Computed values

formula & space group & case & functional & remark & result & measured \\
\hline
TiZn$_{2}$Si & P4/mmm, #123 & - & HSE & - & density of states N(E) averaged over approximately E$_{F}$ ± 0.2 eV 0.207 states/eV per atom; mean Fermi velocity ⟨v$_{F}$⟩ 8.525 10⁵ m/s; modulus of rigidity (Hill average) 80.74 GPa; VRH Young's modulus 198.9 GPa; elastic modulus C$_{11}$ 236.8 GPa; elastic modulus C$_{12}$ 76.76 GPa & - \\
TiNbVBi & I4/mmm, #139 & +0.5% biaxial strain in the (100) plane & r2SCAN+SOC & - & density of states N(E) averaged over approximately E$_{F}$ ± 0.2 eV 0.714 states/eV per atom & - \\
CaMgGe3 & Pmn21 & - & optB88-vdW & - & density of states N(E) averaged over approximately E$_{F}$ ± 0.2 eV 0.161 states/eV per atom & - \\
Y$_{2}$PtP & Amm2, #38 & - & GGA-PBEsol & - & density of states N(E) averaged over approximately E$_{F}$ ± 0.2 eV 0.502 states/eV per atom; mean Fermi velocity ⟨v$_{F}$⟩ 3.867 10⁵ m/s; modulus of rigidity (Hill average) 55.16 GPa; VRH Young's modulus 141.8 GPa; free-carrier plasma energy averaged over all directions 3.501 eV; directionally averaged resistivity–mean free path product 19.89 10⁻¹⁶ Ω m² & - \\
L12 TiAl3 & Pm-3m & +0.5% uniaxial strain along [110] & GW (G₀W₀@PBE) & - & density of states N(E) averaged over approximately E$_{F}$ ± 0.2 eV 0.622 states/eV per atom; mean Fermi velocity ⟨v$_{F}$⟩ 5.239 10⁵ m/s & - \\
MoP & P-6m2 & +2.4% uniaxial strain along [1-100] & HSE & - & density of states N(E) averaged over approximately E$_{F}$ ± 0.2 eV 0.307 states/eV per atom; mean Fermi velocity ⟨v$_{F}$⟩ 7.513 10⁵ m/s; E$_{strained}$ − E$_{unstrained}$ 8.283 meV per atom; uniaxial stress (+ tensile, − compressive) 7.746 GPa & - \\
Ni$_{2}$AlGa & P4/mmm, #123 & - & r²SCAN & - & density of states N(E) averaged over approximately E$_{F}$ ± 0.2 eV 0.415 states/eV per atom; mean Fermi velocity ⟨v$_{F}$⟩ 6.836 10⁵ m/s & - \\
Ba$_{2}$Zn$_{4}$Bi$_{3}$P & C222, #21 & +3% biaxial strain in the (001) plane & optB88-vdW & doubtful & density of states N(E) averaged over approximately E$_{F}$ ± 0.2 eV 0.260 states/eV per atom & - \\
TaVGa & Imma, #74 & +0.5% biaxial strain in the (100) plane & r²SCAN & - & density of states N(E) averaged over approximately E$_{F}$ ± 0.2 eV 0.680 states/eV per atom; E$_{strained}$ − E$_{unstrained}$ 0.818 meV per atom; ⟨σ$_{∥}$⟩ (tension positive) 1.717 GPa & - \\
Mg4YSc3Ir2 & Amm2 & -0.75% biaxial strain in the (010) plane & GGA-PBEsol & doubtful & density of states N(E) averaged over approximately E$_{F}$ ± 0.2 eV 0.529 states/eV per atom & - \\
YScZn4 & C2/m & - & GGA-PBEsol & - & density of states N(E) averaged over approximately E$_{F}$ ± 0.2 eV 0.699 states/eV per atom; modulus of rigidity (Hill average) 35.52 GPa; VRH Young's modulus 92.23 GPa; Hill-averaged Poisson ratio 0.298; polycrystalline longitudinal elastic wave velocity v$_{l}$ 4.456 km/s; speed of sound (shear waves, polycrystal) 2.389 km/s & - \\
TaNiGa & P$\bar{6}$m2, #187 & - & GGA-PBEsol & - & density of states N(E) averaged over approximately E$_{F}$ ± 0.2 eV 0.757 states/eV per atom; mean Fermi velocity ⟨v$_{F}$⟩ 2.869 10⁵ m/s; modulus of rigidity (Hill average) 95.03 GPa; VRH Young's modulus 246.3 GPa; elastic modulus C$_{11}$ 346.2 GPa; elastic modulus C$_{12}$ 149.0 GPa & - \\
L12 Ni$_{3}$Co & Pm$\bar{3}$m, #221 & - & GGA-PBEsol & - & density of states N(E) averaged over approximately E$_{F}$ ± 0.2 eV 1.505 states/eV per atom; mean Fermi velocity ⟨v$_{F}$⟩ 2.223 10⁵ m/s; spin polarisation near the Fermi level -78.79 %; maximum local spin moment 1.701 μ_B & Ni3Co (alloy, Fm-3m): ordered moment = 1.9 μB (for Co, neutron diffuse scattering) \\
YScPt$_{4}$Al$_{2}$ & P$\bar{6}$m2, #187 & - & HSE & - & density of states N(E) averaged over approximately E$_{F}$ ± 0.2 eV 0.441 states/eV per atom & - \\
La3In2 & Immm & - & HSE & - & density of states N(E) averaged over approximately E$_{F}$ ± 0.2 eV 0.647 states/eV per atom; modulus of rigidity (Hill average) 23.12 GPa; VRH Young's modulus 58.64 GPa; Hill-averaged Poisson ratio 0.268; polycrystalline longitudinal elastic wave velocity v$_{l}$ 3.320 km/s; speed of sound (shear waves, polycrystal) 1.869 km/s & - \\
Mo2Ru & I4/mmm & - & HSEsol & - & density of states N(E) averaged over approximately E$_{F}$ ± 0.2 eV 0.831 states/eV per atom; mean Fermi velocity ⟨v$_{F}$⟩ 5.637 10⁵ m/s & - \\
MgHg$_{3}$RhNi & C2/m, #12 & at 12 GPa & GGA-PBEsol & - & density of states N(E) averaged over approximately E$_{F}$ ± 0.2 eV 0.405 states/eV per atom & - \\
RuPt & P4/nmm, #129 & - & r²SCAN & - & density of states N(E) averaged over approximately E$_{F}$ ± 0.2 eV 0.820 states/eV per atom; mean Fermi velocity ⟨v$_{F}$⟩ 5.652 10⁵ m/s; free-carrier plasma energy averaged over all directions 7.638 eV; in-plane Drude plasma frequency 8.372 eV; unscreened plasma frequency along c 5.900 eV; directionally averaged resistivity–mean free path product 5.551 10⁻¹⁶ Ω m² & - \\
La$_{2}$NiAg & R3m, #160 & - & vdW-DF & - & density of states N(E) averaged over approximately E$_{F}$ ± 0.2 eV 0.908 states/eV per atom; mean Fermi velocity ⟨v$_{F}$⟩ 2.752 10⁵ m/s & - \\
HfCu & P4/nmm, #129 & - & LDA & - & density of states N(E) averaged over approximately E$_{F}$ ± 0.2 eV 0.540 states/eV per atom; mean Fermi velocity ⟨v$_{F}$⟩ 4.850 10⁵ m/s & - \\
CoCu$_{2}$In$_{2}$ & P3m1, #156 & at 16 GPa & WC & - & density of states N(E) averaged over approximately E$_{F}$ ± 0.2 eV 0.657 states/eV per atom; maximum local spin moment 0.000 μ_B & - \\
CaY$_{2}$Te$_{3}$ & P$\bar{3}$m1, #164 & - & r2SCAN+rVV10 & - & density of states N(E) averaged over approximately E$_{F}$ ± 0.2 eV 0.383 states/eV per atom & - \\
Pb$_{2}$HgSnSe$_{4}$ & P2/m, #10 & - & HISS & - & density of states N(E) averaged over approximately E$_{F}$ ± 0.2 eV 0.045 states/eV per atom & - \\
InGaAl2N3Sb & Pm & - & GGA-PBEsol & - & density of states N(E) averaged over approximately E$_{F}$ ± 0.2 eV 0.196 states/eV per atom & - \\